Calculated properties

Experimentally, Ti2O3 (R-3c) has a band gap of 0.1 eV. HSE06 predicts that tistarite (Ti2O3) has an electronic band gap at the HSE06 level of 0.41 eV.
r2SCAN+rVV10 predicts that CsAlCl4 [I4_1/a] has an εp of occupied Cs states of -5.66 eV and an energy gap from the top of the Cs p band up to the bottom of the Cl p band of 2.29 eV.
PBE predicts that LuIrZn2 [Fm-3m] has a net magnetization of 0.00 μB/atom.
r2SCAN+rVV10 predicts that Tl2Hg3S4 [C2] has a calculated smallest direct band-gap energy Eg,dir of 1.85 eV.
DD-r2SCANH with spin-orbit coupling predicts that Li3Ga3(BO3)4 [I-43d] has a lowest direct band-to-band transition energy minus band gap in DD-r2SCANH of 0.00 eV.
r2SCAN predicts that RbUN2 [Imma] has a ρ of 7.29 g/cm3, an E_compound − E_competing phases of 190 meV per atom and an E_coh of 4.93 eV atom⁻¹.
Experiment gives CaMnSi2O6 (C2/c) a bulk modulus of 97.3 GPa (single crystal, high-pressure single-crystal X-ray diffraction). r2SCAN+U gives CaMnSi2O6 [C2/c] a compression modulus of 106 GPa.
r2SCAN+rVV10 gives ZrTeI [R-3m] an E_f of -0.99 eV atom⁻¹.